Computed values

compound, space group, case, functional, atomic volume [Å3/atom], experimental value
Ca2TiSnSi2O10, P-1, -, r²SCAN+rVV10, 11.7, -
As2Te5, "Fdd2, No. 43", -, r²SCAN+rVV10, 36.3, -
Na2LiGaAs2, Cmce, -, HSE, 20.7, volume = 20.82 Å³/atom (diffraction)
LiCa6Ni2, "Immm, No. 71", -, r²SCAN, 29.9, -
Ti2GaN, "P6_3/mmc, No. 194", -, GGA-PBEsol, 12.7, -
C4N4S3, "Pbcn, No. 60", -, r²SCAN+rVV10, 15.4, "volume = 16.31 Å³/atom (293 K, diffraction)"
LaIn3S6, "P2_1/m, No. 11", -, r²SCAN, 22.6, -
Fe5Ni7, "C2/m, No. 12", -, r²SCAN, 11.1, -
BiNi2ScO6, "R3, No. 146", -, r²SCAN, 11.3, -
cubic Laves phase ScCo2, -, non-spin-polarized, r²SCAN, 13.0, ScCo2 (Fd-3m): volume = 13.63 Å³/atom (diffraction)
RbScTe2, "R-3m, No. 166", -, r²SCAN, 34.3, -
YCo3B2, "P6/mmm, No. 191", -, r²SCAN, 10.8, volume = 11.01 Å³/atom (diffraction)
Zr5Si3H, "P6_3/mcm, No. 193", -, r²SCAN, 17.1, -
Li2ZnSiTe4, "I-4, No. 82", -, r²SCAN+rVV10, 28.8, -
FeTaTe3, "P2_1/m, No. 11", -, r²SCAN+rVV10, 26.8, FeTaTe3 (P21): volume = 25.28 Å³/atom (diffraction)
Sr2CuO2Se, "P4/mmm, No. 123", -, r²SCAN, 17.7, -
KMo3S3, "P6_3/m, No. 176", -, r²SCAN, 21.5, -
RbCrF5, Pmc21, -, r²SCAN+U, 15.4, -
CuInTe2, I-42d, -, r²SCAN+rVV10, 29.9, volume = 29.33 Å³/atom (diffraction)
AgAl3As2Se2, "P-4m2, No. 115", -, r²SCAN, 23.8, -
Ba2Ag2VF12, P-1, -, r²SCAN+U, 14.9, -
YNiSi3, "Cmmm, No. 65", -, r²SCAN, 16.2, YNiSi3 (Amm2): volume = 16.59 Å³/atom (diffraction)
Mg2AsN3, "Cmc2_1, No. 36", -, r²SCAN, 12.0, -
Y3InN2, "P6_3/mmc, No. 194", -, r²SCAN, 18.9, -